DFT results

beryllium aluminum sulfide BeAl2S4 in #62
functional: r2SCANh
calculated band gap: 2.7 eV

lead lutetium silver fluoride PbLuAgF6 in #149
functional: HSE06
E_form: -2.9 eV/atom

TaOs3SiB in #189, compare: mixture
functional: LDA
calculated Kohn–Sham gap in the local-density approximation (LDA): 0.00 eV

sodium iron oxide Na2Fe5O8 in #5
functional: r2SCAN
stabilisation energy of non-collinear magnetic order with respect to the lowest-energy collinear order: 0.0 meV per magnetic atom
energy lowering due to spin noncollinearity with the structure frozen: 0.0 meV per magnetic atom
energy lowering from the most stable planar or collinear to a non-coplanar spin structure: 0.0 meV per magnetic atom
stabilisation energy of the lowest-energy order found (collinear or non-collinear) with respect to the candidate's own magnetic order: 0.0 meV per magnetic atom
net moment per magnetic atom from an unconstrained noncollinear calculation: 0.80 Bohr magnetons
net magnetization after relaxing the spin orientations: 0.23 T

rubidium vanadium arsenide RbV2As2 in #139
functional: r2SCAN+rVV10
D_calc: 4.78 g cm⁻³
cohesive energy per atom: 3.92 eV/atom
electronic density of states at the Fermi level N(E_F): 0.356 per eV per atom

Cu2SiTe3 in #44
functional: HSE06 with spin-orbit coupling
calculated band gap: 0.0 eV

RbSb(BF4)F3 in R3m
functional: PBE
net spin moment: 0.0 μ_B/atom

cubic perovskite SrCoO3 in #221, double counting: following, kelvin: 600
functional: PBEsol+DMFT at 600 K, paramagnetic
energy gap from paramagnetic DMFT: 0.0 eV
largest PM-state long-lived site magnetic moment along one axis calculated with DMFT: 2.1 Bohr magnetons
largest instantaneous local magnetic moment along one axis from DMFT: 2.44 Bohr magnetons

scandium platinum boride ScPtB2 in #62
functional: r2SCAN
E_form: -0.7 eV/atom

sodium gold oxide NaAuO2 in #12
functional: r2SCAN+rVV10
E_form: -0.9 eV/atom

LiBaMgAuAs2 in #12
functional: PBE
average volume per atom: 24 Å^3/atom

Gd(OH)2Cl in #11
functional: PBE
average volume per atom: 13 Å^3/atom
experimental value: volume 12.00 Å³/atom (141 K, diffraction)

SmOBr in #129
functional: PBE
remark: 4f moments left out
net spin moment: 0.0 μ_B/atom

lithium beryllium oxide Li6BeO4 in #137
functional: HSE06
calculated direct band gap: 7.15 eV

double perovskite Sr2AlTaO6 in Fm-3m
functional: r2SCAN
r2SCAN high-frequency relative permittivity: 4.02

Ca2CoVO5 in Ima2
functional: r2SCAN+U
K_0: 140 GPa
rigidity modulus: 57 GPa
Young's modulus (Y): 151 GPa

Mn4NBr5 in #82
functional: r2SCAN+U+rVV10
current spin polarization P (maximized over direction): 0.0 %
largest altermagnetic band splitting: 0.00 eV
mean altermagnetic band splitting: 0.000 eV
energy gain of the most stable altermagnetic configuration over the lowest non-altermagnetic one: 0.0 meV per magnetic atom

ZrVB4 in P6/mmm
functional: r2SCAN
calculated band gap: 0.0 eV

monoclinic SrNb2O6
functional: r2SCAN
E_form: -3.1 eV/atom

manganese iridium nitride Mn6Ir2N in #123
functional: r2SCAN
D_calc: 10.35 g cm⁻³
cohesive energy per atom: 4.71 eV/atom

intermetallic Fe3Pd in #194
functional: r2SCAN
average volume per atom: 13 Å^3/atom
experimental value: Fe3Pd (Pm-3m): volume 13.91 Å³/atom (diffraction)

PbCl2-type CaF2
functional: PBE
net spin moment: 0.0 μ_B/atom

titanium beryllium germanide TiBe2Ge in #139
functional: r2SCAN
rigidity modulus: 85 GPa
Young's modulus (Y): 207 GPa

Pb2Sb2Te5 in #164
functional: r2SCAN
net spin moment: 0.0 μ_B/atom